Calculations on neutral antisite Se on the S sublattice (site 1 of 5) in Mo<sub>4</sub>S<sub>5</sub>Se<sub>3</sub> (space group Pm) (24-atom cell) with HSE06 yield a calculated widest gap in the density of states around E<sub>F</sub> of 1.174 eV and a calculated E<sub>LUMO</sub> − E<sub>HOMO</sub> of 1.174 eV.
Calculations on the (1 1 0) facet of CuSi<sub>2</sub>N<sub>3</sub> (space group Cmc2<sub>1</sub>) (9.5 Å film) with HSE06 yield an ionization energy of 5.5 eV.
With PBE, we obtain for a C-on-P substitution (next to 6 Al) in ScAl<sub>2</sub>P<sub>3</sub> (space group P-6m2) (1 in 12) a DOS near E<sub>F</sub> (about ±0.4 eV) of 0.299 states/eV per atom.
With SevenNet-l3i5+D3(BJ) (machine-learned potential), we obtain for an isolated sheet of BiSbSe<sub>3</sub> (space group R3m) (2 layers) an energy of cleavage of 0.4 J/m^2.
With MACE-MPA-0 (machine-learned potential), we obtain for the (0001) surface of hexagonal Na3Sb (space group P63/mmc) (19.1 Å film) a surface energy γ of 0.2 J/m^2.
With PBE, we obtain for a Ni-on-Ti substitution (site 2 of 2) in h-BaTiO<sub>3</sub> (1 in 6) a cell length a of 5.737 Å, a c of 13.95 Å, an average nearest-neighbor distance at the 6-coordinate dopant site of 1.962 Å and a relative change in volume per atom of -1.571 %.
With PBE, we obtain for FePt2Hg (space group P4/mmm) (remark: without LO-TO splitting) a highest-frequency Γ mode without LO–TO splitting of 244 cm^-1.
With PBE+D3(BJ), we obtain for a neutral N monovacancy (site 1 of 4) in In<sub>3</sub>AlN<sub>4</sub> (space group Pm) (32-atom cell) a calculated widest gap in the density of states around E<sub>F</sub> of 1.293 eV and a calculated E<sub>LUMO</sub> − E<sub>HOMO</sub> of 0.000 eV.
Calculations on WMoN<sub>2</sub> (space group P6<sub>3</sub>/mmc) with LDA yield a DOS near E<sub>F</sub> (about ±0.2 eV) of 0.337 states/eV per atom.
Calculations on the (010) surface of InAl3As4 (space group Cm) (10.2 Å film) with PBEsol+D3(BJ) (remark: doubtful: it includes the strain energy of another functional's geometry) yield a surface energy γ of 1.0 J/m^2.
With PBEsol, we obtain for the (001) surface of KNa2SbS4 (space group I-42m) (3.9 Å film) a calculated band gap E<sub>g</sub> of 2.4 eV.
Experimentally, CrSb2 (Pnnm) has an ordered moment of 1.94 μB (marcasite, for Cr, neutron diffraction). With PBE, we obtain for CrSb2 (space group Pnnm) a DOS near E<sub>F</sub> (about ±0.2 eV) of 0.557 states/eV per atom, a spin polarization P close to the Fermi level of -75.66 % and a largest on-site spin moment of 2.225 μB.
With r²SCAN+SOC, we obtain for an isolated sheet of YBr (space group P-3m1) (3 layers) a DOS near E<sub>F</sub> (about ±0.2 eV) of 1.382 states/eV per atom.
With PBE, we obtain for the (1 0 0) facet of Li<sub>3</sub>AgCl<sub>3</sub>Br (space group I4mm) (12.9 Å film) a calculated direct gap E<sub>g</sub>,dir of 3.309 eV.
Calculations on neutral antisite Si on the Sn sublattice (site 3 of 5) in SiSn (space group Cm) (30-atom cell, Si-rich) with MACE-MPA-0 (machine-learned potential) yield a formation energy of 0.3 eV.
With MEAM (force field), we obtain for CoPd (space group P-6m2) a V/N of 13 Å^3/atom.
Calculations on the (0001) facet of ScCd<sub>3</sub> (space group P6<sub>3</sub>/mmc) (7.2 Å film) with r2SCAN (remark: doubtful) yield a DOS near E<sub>F</sub> (about ±0.2 eV) of 0.407 states/eV per atom.
With LDA, we obtain for the (0 0 1) facet of Pt<sub>2</sub>GeSi (space group P2<sub>1</sub>/c) (7.3 Å film) a DOS near E<sub>F</sub> (about ±0.2 eV) of 0.360 states/eV per atom.
Calculations on a sheet of Pt3Se4Te2 (space group P3m1) (1 layer) with r2SCAN (remark: doubtful: it includes the strain energy of another functional's geometry) yield an E<sub>form</sub> of -0.4 eV atom⁻¹.
With PBEsol, we obtain for InGa2P2Bi (space group P3m1) a cell length a of 4.149 Å and a c of 10.23 Å.
When PbI2 (P63mc) is measured, the optical gap is 2.58 eV (nanostructure, 3 layers, 3 nm, 4 K, exciton photoluminescence peak wavelength). With LDA, we obtain for an isolated sheet of 6R-PbI<sub>2</sub> (3 layers) a calculated band gap E<sub>g</sub> of 2.2 eV.
Calculations on a neutral Sb vacancy in NaSbO2 (space group C2/c) (32-atom cell, from the pure elements) with LDA (remark: doubtful: it includes the strain energy of another functional's geometry) yield a formation energy of 2.7 eV.
With PBE, we obtain for neutral antisite Cu on the Ag sublattice in AgCuIn<sub>2</sub>Se<sub>4</sub> (space group I-4) (32-atom cell) a mean outward displacement of first-shell atoms from the defect site of -0.172 Å and a maximum change in position of a host atom of 0.175 Å.
Calculations on the (1 0 0) facet of In<sub>3</sub>NAs<sub>2</sub> (space group Imm2) (4.0 Å film) with HSE03 yield a CBM depth below vacuum of 3.5 eV.
Experimentally, AlCu (C2/m) has a volume of 14.03 Å³/atom (diffraction). With LDA, we obtain for AlCu (space group R-3m) a V/N of 13 Å^3/atom.
Calculations on the (1 0 0) facet of Ga<sub>5</sub>P<sub>2</sub>As<sub>3</sub> (space group Imm2) (7.9 Å film) with LDA (remark: doubtful: it includes the strain energy of another functional's geometry) yield a surface energy γ of 0.9 J/m^2.
Calculations on the (1 0 0) facet of FeMoSi<sub>2</sub> (space group P2<sub>1</sub>) (13.9 Å film) with PBEsol yield a work function of 3.9 eV.
Calculations on the (100) surface of θ-Al2O3 (space group C2/m) (5.8 Å film) with RPBE yield an ionization energy of 6.8 eV.
Calculations on B<sub>3</sub>As<sub>2</sub>N (space group Cmc2<sub>1</sub>) with GFN1-xTB (tight binding) yield a conduction-band effective mass of 0.34 m₀.
Calculations on Cs<sub>2</sub>SBr<sub>3</sub>I<sub>3</sub> (space group R3m) with SevenNet-l3i5+D3(BJ) (machine-learned potential) yield a V/N of 38 Å^3/atom.
Calculations on the (101) surface of Th2Ag (space group I4/mcm) (11.3 Å film) with PET-MAD-S 1.6 (machine-learned potential) yield a surface energy γ of 1.3 J/m^2.
With LDA, we obtain for the (0 1 0) facet of TiPdSi<sub>2</sub> (space group Pmc2<sub>1</sub>) (4.8 Å film) (remark: doubtful: it includes the strain energy of another functional's geometry) a surface energy γ of 1.7 J/m^2.